{"compound": "TaLaN2O", "space_group": "Pmc21", "system": "C-on-N substitution (4-fold site), substitution level 1/16", "method": "HSEsol", "calculated energy separation between the highest filled and lowest empty states [eV]": 0.926, "total magnetization of the cell [μ_B]": 1, "maximum atom-resolved spin moment [μ_B]": 0.465}
{"compound": "FeNi3P2", "space_group": "C2/c", "system": "neutral P vacancy, 24-atom cell", "method": "GGA-PBEsol", "mean outward relaxation of the nearest neighbours around the defect [angstrom]": 0.019, "maximum host-atom displacement Δr_max [angstrom]": 0.220}
{"compound": "matlockite-type YOCl(100) surface", "system": "7.7 Å slab", "method": "GGA-PBEsol", "surface energy σ [J m⁻²]": 0.78}
{"compound": "Ga3In4P3Sb4", "space_group": "P1", "method": "HISS+SOC", "calculated largest E_g near the Fermi energy [eV]": 0.754, "calculated energy separation between the highest filled and lowest empty states [eV]": 0.754}
{"compound": "K2O6ICl", "space_group": "Pm", "method": "GGA-PBEsol", "calculated band gap E_g [eV]": 3.75}
{"compound": "BiInTi6", "space_group": "Pm-3", "method": "r2SCAN+SOC", "density of states within about 0.4 eV of the Fermi energy [states/eV per atom]": 1.416}
{"compound": "Fe4Ni5", "space_group": "I4/mmm", "system": "(100) surface, 3.8 Å film", "method": "r²SCAN", "magnetic moment per atom [Bohr magnetons per atom]": 1.78}
{"compound": "VInSe2(11-20) surface", "space_group": "P-6m2", "system": "4.9 Å slab", "method": "HISS", "E_vac − E_VBM [eV]": 5.41}
{"compound": "In3Se4", "system": "free-standing 2D crystal", "method": "GGA-PBEsol", "vacuum work function [eV]": 5.09}
{"compound": "Pd2Ge3", "space_group": "Pnma", "system": "(001) surface, 12.6 Å film", "method": "vdW-DF2", "calculated band gap E_g [eV]": 0.00}
{"compound": "SrScSb", "space_group": "P4/nmm", "method": "HISS", "density of states within about 0.4 eV of the Fermi energy [states/eV per atom]": 0.516}
{"compound": "Ni2PdCo(110) surface", "space_group": "P4/mmm", "system": "9.1 Å slab", "method": "PBEsol+SOC", "density of states within about 0.2 eV of the Fermi energy [states/eV per atom]": 1.308, "maximum atom-resolved spin moment [μ_B]": 1.925, "largest magnitude of the atomic orbital moment μ_L [μ_B]": 0.111}
{"compound": "Sn2CdZnPb4Te8", "space_group": "I4/mmm", "method": "GGA-PBEsol", "formation energy [eV atom⁻¹]": -0.27}
{"compound": "ZnMgO2", "space_group": "P-4m2", "method": "HSE", "cell parameter a [angstrom]": 3.236, "c [angstrom]": 9.081, "ρ_calc [g/cm³]": 4.248, "mean NN distance [angstrom]": 1.972, "shortest interatomic distance [angstrom]": 1.965}
{"compound": "Nb5IrRh4", "space_group": "P4/mmm", "system": "(101) surface, 8.4 Å film", "method": "r²SCAN", "vacuum work function [eV]": 4.11}
{"compound": "GaMo3B3", "space_group": "Imm2", "method": "HSE", "remark": "doubtful: it includes the strain energy of another functional's geometry", "formation energy [eV atom⁻¹]": -0.30}
{"compound": "Al5NiCoRu3(110) surface", "space_group": "P4mm", "system": "8.3 Å slab", "method": "LDA", "remark": "doubtful: it includes the strain energy of another functional's geometry", "surface energy σ [J m⁻²]": 2.48}
{"compound": "Sb4Te3", "space_group": "R-3m", "system": "Br-on-Te substitution (3-fold site), substitution level 1/12", "method": "r²SCAN", "calculated energy separation between the highest filled and lowest empty states [eV]": 0.000}
{"compound": "Ca2Rh6B", "space_group": "Fm-3m", "method": "BEEF-vdW", "calculated band gap E_g [eV]": 0.00}
{"compound": "BiKSe2(11-20) surface", "space_group": "R3m", "system": "6.3 Å slab", "method": "r²SCAN", "calculated minimum direct band gap [eV]": 1.376, "observed": "bulk BiKSe2 (alloy, Fm-3m): band gap 0.84 eV (diffuse reflectance)"}
{"compound": "SnPb3O6(11-20) surface", "space_group": "R-3", "system": "8.9 Å slab", "method": "LDA", "remark": "doubtful: the cells may differ in a second way, such as a distortion that only some of them made, so their differences needn't come from the stated change", "E_vac − E_VBM [eV]": 5.81}
{"compound": "Al2Co3Nb", "space_group": "P4/mmm", "system": "Ga-on-Al substitution, substitution level 1/8", "method": "r²SCAN", "cell parameter a [angstrom]": 2.780, "c [angstrom]": 9.424, "doped-site bond distance d_avg, averaged over the 8 nearest neighbours [angstrom]": 2.439, "volumetric strain based on volume per atom [%]": 0.138}
{"compound": "Mn3Nb2Si", "space_group": "P63/mmc", "method": "r²SCAN", "formation energy [eV atom⁻¹]": -0.31}
{"compound": "Al2BaTe4", "space_group": "P4/nbm", "method": "GGA-PBEsol", "formation energy [eV atom⁻¹]": -0.87}
{"compound": "CuCsF3(101) surface", "space_group": "P4/mbm", "system": "6.7 Å slab", "method": "CHGNet 0.3.0 (machine-learned potential)", "surface energy σ [J m⁻²]": 0.20}
{"compound": "PbFrF3", "space_group": "R3c", "method": "HSE", "cell parameter a [angstrom]": 6.962, "c [angstrom]": 16.57}
{"compound": "GaTi4Ge7", "space_group": "C2", "method": "r2SCAN+SOC", "density of states within about 0.4 eV of the Fermi energy [states/eV per atom]": 0.273}
{"compound": "NaAcTe2", "system": "(11-20) film, about 9 Å thick ({110} on the underlying cubic axes), with Bi for the outermost Ac", "method": "HSE", "calculated minimum direct band gap [eV]": 1.864}
{"compound": "SnGa2Ca", "space_group": "Pnma", "method": "GGA-PBEsol", "density of states within about 0.4 eV of the Fermi energy [states/eV per atom]": 0.286}
{"compound": "NbHfVC3", "space_group": "P3m1", "system": "neutral Hf monovacancy, 24-atom host supercell", "method": "r²SCAN", "mean outward relaxation of the nearest neighbours around the defect [angstrom]": 0.040, "maximum host-atom displacement Δr_max [angstrom]": 0.162}
{"compound": "PbSrTe2", "space_group": "P-31m", "method": "HSE", "formation energy [eV atom⁻¹]": -1.16}
{"compound": "PtSTe", "space_group": "Pm", "system": "P substituting for Te (site 1 of 4), 1 in 8", "method": "rVV10", "substitution energy E_sub [eV]": 0.09}